rhombohedral Fe4Co8Ga3Si in R-3m / PBE / total magnetic moment per atom 1.31 μB/atom
AlZr in P-6m2 / PBE / near-Fermi-level density of states (DOS, window half-width ≈ 0.2 eV) 1.167 states/eV per atom
GeCdZn4O6 in Cm / PBE / theoretical bandgap 0.79 eV
trigonal ScInAl2O6 in P-3m1 / LDA / theoretical bandgap 2.90 eV
rhombohedral Zr3V2CN4 in R-3m / PET-OMat-S (machine-learned potential) (remark: without LO-TO splitting) / highest phonon wavenumber at q = 0 (without LO–TO splitting) 607 cm⁻¹
wurtzite ZnS, uniaxially strained by +1.5% along [1-100] / GLLB-SC / average electron effective mass 0.20 m_0; vs experimental value: unstrained ZnS (P63mc): electron mass 0.28 m_e (experimental value quoted from Madelung's 1992 compilation)
NaSrNbBiO6 in F-43m / LAK / near-Fermi-level density of states (DOS, window half-width ≈ 0.2 eV) 0.159 states/eV per atom
SrMg2P2 in P-3m1 / PET-MAD-S 1.6 (machine-learned potential) / isotropic shear modulus μ (Hill approximation) 44.37 GPa / aggregate Young's modulus Y (VRH) 104.4 GPa / C11 114.3 GPa / C12 27.60 GPa / C13 25.19 GPa / C33 100.4 GPa
tetragonal SrPbRu2O6 in I-42m / r²SCAN (remark: doubtful: it includes the strain energy of another functional's geometry) / E_form -1.62 eV/atom
chalcopyrite LiInSe2 / PBEsol / V/N 25.8 Å³ per atom
rhombohedral MnRuO3 in R3c, +2% isotropic strain within the (0001) plane / PW91 / total magnetic moment per atom 0.60 μB/atom
B2 ScAl, +2.4% isotropic strain within the (001) plane / PBEsol / V/N 19.0 Å³ per atom